First-principles data

With SevenNet-0 (machine-learned potential), we obtain for Fe₂EuPAs (space group I4mm) a ΔH_f of -0.80 eV per atom.
With PET-OMat-S (machine-learned potential), we obtain for ZrNbN2 (space group P4/mmm) (-3% biaxial strain in the (001) plane) an elastic strain energy of 43.32 meV/atom and a mean in-plane stress σ_∥ (positive = tensile) of -21.75 GPa.
Calculations on Al₂GaAs₂Sb (space group P3m1) with LDA yield a lowest q = 0 optical phonon frequency ν_opt (minus sign if imaginary) of 51.75 cm^-1.
Calculations on TiAl₂PbO₆ (space group R32) (P = 6 GPa) with PBE yield an atomic volume of 10.2 Å³/atom.
Calculations on NaLiBa2As2 (space group P-62m) (-3% biaxial strain in the (10-10) plane) with CHGNet 0.3.0 (machine-learned potential) yield an atomic volume of 28.7 Å³/atom.
With EAM (force field), we obtain for Al2Cu (space group P-3m1) (+2% biaxial strain in the (0001) plane, other dimensions held) an elastic strain energy of 9.645 meV/atom and a mean in-plane stress σ_∥ (positive = tensile) of 5.270 GPa.
With PBE+D4, we obtain for K₂Br₃ (space group R3̄c) a density of states within about 0.2 eV of the Fermi energy of 1.006 states/eV per atom.
Calculations on FeCoNi2 (space group I-4m2) with EAM (force field) yield a c44 of 113.3 GPa, a Poisson's ratio (Hill) of 0.326, an isotropic aggregate V_P of 5.316 km s⁻¹, a polycrystalline transverse sound velocity of 2.701 km s⁻¹ and a Debye temperature from elastic wave velocities of 403.5 K.
With SevenNet-l3i5 (machine-learned potential), we obtain for InCuNi (space group P3m1) an atomic volume of 14.5 Å³/atom.
Calculations on ordered Hf₀.₅Zr₀.₅Mn₂ (space group P6₃mc) (spin-restricted) with PBEsol yield a density of states within about 0.4 eV of the Fermi energy of 1.326 states/eV per atom and an energy relative to the FM-initialized state of 1.99 meV per Mn atom.
Calculations on FeNbSi (space group Pnma) with PBE yield a ΔH_f of -0.61 eV per atom.
With PBEsol+D3, we obtain for MgO (space group P4/nmm) a ΔH_f of -2.31 eV per atom. In experiments on MgO (rock salt, Fm-3m), the formation enthalpy is -3.12 eV/atom.
With TPSS, we obtain for stannite CoCu₂SiS₄ a density of states within about 0.4 eV of the Fermi energy of 0.260 states/eV per atom and a highest spin moment of any atom of 2.079 Bohr magnetons.
Calculations on GeBi₂SeTe₃ (space group Imm2) with PET-MAD-S 1.6 (machine-learned potential) (remark: without LO-TO splitting) yield a maximum zone-center phonon frequency (no LO-TO splitting) of 170 cm^-1.
With PBE, we obtain for a free-standing 2D crystal of ordered W₀.₅Mo₀.₅S₂ (biaxially strained in plane by +0.75%) an E_vac − E_VBM of 5.81 eV.
With PBEsol, we obtain for ZrMoN2 (space group P-6m2) (+3% biaxial strain in the (0001) plane) a theoretical band-gap energy of 0.00 eV.
Calculations on Ni₆PtFe (space group P4/mmm) with LDA yield a density of states within about 0.2 eV of the Fermi energy of 1.292 states/eV per atom, a spin polarisation near the Fermi level of -57.07 % and a highest spin moment of any atom of 2.709 Bohr magnetons.
With r2SCAN, we obtain for ordered Hf₀.₅Ti₀.₅O₂ (space group I4̄m2) (remark: doubtful: it includes the strain energy of another functional's geometry) a ΔH_f of -3.59 eV per atom. Measurements on HfTiO4 (orthorhombic alpha-PbO2 type, disordered, Pbcn) find a formation enthalpy of -2034 kJ/mol (powder, 298 K, oxide-melt solution calorimetry with tabulated oxide enthalpies).
With PBEsol, we obtain for ordered Sc₀.₅Al₀.₅N (space group P3m1) a theoretical band-gap energy of 2.88 eV.
Calculations on MnP-type NiSi (space group Pnma) ((010) plane strained biaxially by -2.4%, remaining dimensions unchanged) with LDA yield a density of states within about 0.2 eV of the Fermi energy of 0.225 states/eV per atom and a mean in-plane stress σ_∥ (positive = tensile) of -11.00 GPa.
With PBE, we obtain for ordered Zr₀.₅Hf₀.₅N (space group Pmmn) an atomic volume of 11.9 Å³/atom.
Calculations on TiSiCSn (space group Pmm2) with r2SCAN yield a density of states within about 0.2 eV of the Fermi energy of 0.426 states/eV per atom, a mean magnitude of the group velocity on the Fermi surface of 3.713 10⁵ m/s, a spin polarisation near the Fermi level of -33.65 % and a highest spin moment of any atom of 1.047 Bohr magnetons.
Calculations on TiO₂ (space group P3₂21) with r2SCAN yield an average electron effective mass of 1.21 m₀. As measured, TiO2 (anatase, I41/amd) has an electron mass of 1 m_e (single crystal).
Calculations on LiGaGe (space group P63mc) (-1% biaxial strain in the (0001) plane) with AM05 yield an atomic volume of 16.9 Å³/atom. In the lab, unstrained LiGaGe (P63mc) shows a volume of 17.07 Å³/atom (diffraction).